First-principles data

compound; symmetry; system; functional; result; observed
TiOF₂; P4/mmm; at 1.5 GPa; LDA; "unit-cell edge length a 3.842 Å; c-axis lattice parameter 3.637 Å; D_calc 3.151 g cm⁻³; mean nearest-neighbour distance 1.870 Å; d_min(O–first shell) 1.818 Å; maximum distance from O to its first-shell neighbors 1.818 Å"; TiOF2 (cubic, Pm-3m) at ambient pressure: density 3.09 g/cm³ (X-ray diffraction)
MnFe2Ni9; Cmmm; -0.8% biaxial strain in the (001) plane; PBEsol; "unit-cell edge length a 4.908 Å; unit-cell parameter b 14.72 Å; c-axis lattice parameter 3.527 Å; D_calc 9.057 g cm⁻³; mean nearest-neighbour distance 2.439 Å; d_min(Mn–first shell) 2.454 Å"; -
Cu3NbSe2S2; Cmm2; +0.5% biaxial strain in the (001) plane; r2SCAN; "unit-cell edge length a 7.801 Å; unit-cell parameter b 8.050 Å; c-axis lattice parameter 5.561 Å; D_calc 4.808 g cm⁻³; mean nearest-neighbour distance 2.353 Å; d_min(Se–first shell) 2.440 Å"; -
Mo₂WHfN₄; P2/m; +1% biaxial strain in the (100) plane; PBE; "unit-cell edge length a 4.958 Å; unit-cell parameter b 2.955 Å; c-axis lattice parameter 5.834 Å; D_calc 11.86 g cm⁻³; mean nearest-neighbour distance 2.203 Å; d_min(N–first shell) 2.179 Å"; -
Fe2Ni; P-3m1; +2% biaxial strain in the (0001) plane; PBE; "unit-cell edge length a 2.572 Å; c-axis lattice parameter 6.196 Å; D_calc 7.971 g cm⁻³; mean nearest-neighbour distance 2.517 Å; d_min(Ni–first shell) 2.517 Å; maximum distance from Ni to its first-shell neighbors 2.572 Å"; -
Al5BN6; R3; -; r2SCAN; "unit-cell edge length a 5.234 Å; c-axis lattice parameter 14.52 Å; D_calc 3.324 g cm⁻³; mean nearest-neighbour distance 1.761 Å"; -
AgBaAs; P6₃/mmc; -; r2SCAN; "unit-cell edge length a 4.626 Å; c-axis lattice parameter 9.003 Å; D_calc 6.372 g cm⁻³; mean nearest-neighbour distance 2.945 Å; d_min(Ba–first shell) 3.493 Å; maximum distance from Ba to its first-shell neighbors 3.493 Å"; a = 4.607, c = 8.915 Å (powder XRD)
GaIn₃O₆; R3; -; PBE; "unit-cell edge length a 5.441 Å; c-axis lattice parameter 14.41 Å; D_calc 6.880 g cm⁻³; mean nearest-neighbour distance 2.073 Å"; -
WNbS₄; P-6m2; -; PBE+D3(BJ); "unit-cell edge length a 3.225 Å; c-axis lattice parameter 12.00 Å; D_calc 6.223 g cm⁻³; mean nearest-neighbour distance 2.435 Å"; -
AlBiTiScO₆; R3; -; PBEsol; "unit-cell edge length a 5.391 Å; c-axis lattice parameter 13.51 Å; D_calc 6.221 g cm⁻³; mean nearest-neighbour distance 1.984 Å; d_min(Bi–first shell) 2.278 Å; maximum distance from Bi to its first-shell neighbors 2.278 Å"; -
ZnFe₂LiAs₂; Pmma; -; PBEsol; "unit-cell edge length a 5.433 Å; unit-cell parameter b 5.432 Å; c-axis lattice parameter 5.670 Å; D_calc 6.626 g cm⁻³; mean nearest-neighbour distance 2.400 Å; d_min(As–first shell) 2.329 Å"; -
Si₃Ge₅; Pmm2; -0.75% biaxial strain in the (100) plane; r2SCAN; "unit-cell edge length a 3.960 Å; unit-cell parameter b 7.833 Å; c-axis lattice parameter 5.525 Å; D_calc 4.335 g cm⁻³; mean nearest-neighbour distance 2.385 Å; d_min(Ge–first shell) 2.400 Å"; -
Sn₃CuO₄; P4mm; +0.5% biaxial strain in the (001) plane; rev-vdW-DF2; "unit-cell edge length a 3.864 Å; c-axis lattice parameter 9.010 Å; D_calc 5.971 g cm⁻³; mean nearest-neighbour distance 2.142 Å; d_min(Sn–first shell) 2.244 Å; maximum distance from Sn to its first-shell neighbors 2.264 Å"; -
MnZn₂Sr₂F₁₂; P-1; -; PBE+U; "unit-cell edge length a 5.736 Å; unit-cell parameter b 6.345 Å; c-axis lattice parameter 7.551 Å"; -
TiVO4; Cm; -1.2% biaxial strain in the (010) plane; PBE; "unit-cell edge length a 11.97 Å; unit-cell parameter b 3.785 Å; c-axis lattice parameter 6.460 Å; D_calc 3.854 g cm⁻³; mean nearest-neighbour distance 1.830 Å; d_min(V–first shell) 1.709 Å"; -
Fe₃V₃Ta₆C₂; Imm2; -; PBE; "unit-cell edge length a 8.135 Å; unit-cell parameter b 8.190 Å; c-axis lattice parameter 11.54 Å"; -